Calculated properties

DD-RSH-CAM predicts that TiP2O6F2 (P-3m1) (under biaxial strain of +1.5% in the (0001) plane) has a computed direct band gap of 6.515 eV.
DD-r2SCANH predicts that Al4CN2O (I-42m) (at a pressure of 9 GPa) has a computed direct band gap of 4.354 eV.
LDA+U gives PtO2 (P-3m1) (lattice fixed to that of NiO2) a computed direct band gap of 1.687 eV.
HSE06 predicts that ZrHf2Ca3O9 (Cmmm) has a computed direct band gap of 5.528 eV.
r2SCAN+rVV10 predicts that Si2STeSe2 (Cm) has a computed direct band gap of 1.817 eV.
HISS predicts that Sn2CaSrO6 (Pmc21) (lattice fixed to that of SrCaPb2O6) has a computed direct band gap of 3.710 eV.
TM gives 2H-CuYO2 (P63/mmc) (under biaxial strain of -0.5% in the (0001) plane) a computed direct band gap of 2.696 eV.
Experiment gives Mg2GeO4 (spinel, Fd-3m) an optical gap of 5.1 eV (film, spectroscopic ellipsometry). HSE06 gives γ-Mg2GeO4 a computed direct band gap of 5.212 eV.
Experimentally, CuAlS2 (I-42d) at ambient pressure has a band gap of 3.5 eV (optical absorption and thermoreflectance). WC predicts that chalcopyrite CuAlS2 (I-42d) (at 8 GPa) has a computed direct band gap of 1.817 eV.
r2SCANh gives Zr2SiGeO8 (I-4m2) a computed direct band gap of 6.417 eV.
r2SCAN predicts that SnInAgSe4 (I-4) has a computed direct band gap of 1.133 eV.
Experimentally, unstrained GeO2 (rutile, P42/mnm) has a band gap of 4.6 eV. r2SCAN predicts that GeO2 (Pna21) (under uniaxial strain of +1% in the [100] direction, other dimensions fixed) has a computed direct band gap of 4.514 eV.
DD-PBE0 predicts that MoZnSrBaO6 (F-43m) has a computed direct band gap of 4.068 eV.
rev-vdW-DF2 gives BiSb3STe5 (Pm) (under uniaxial strain of +2.4% in the [001] direction, other dimensions fixed) (remark: doubtful: the gap is so narrow that the bands may be crossed or inverted) a computed direct band gap of 0.096 eV.
HSE06+D3(BJ) predicts that Sn2ZrS4Se2 (P3m1) (uniaxial [11-20] strain of -3%) has a computed direct band gap of 1.490 eV, a total energy per atom referenced to zero strain of 8.731 meV per atom and a uniaxial normal stress (compression negative) of -4.265 GPa.
vdW-DF3-opt2 gives ZrSrGe2O7 (C2) a computed direct band gap of 3.754 eV.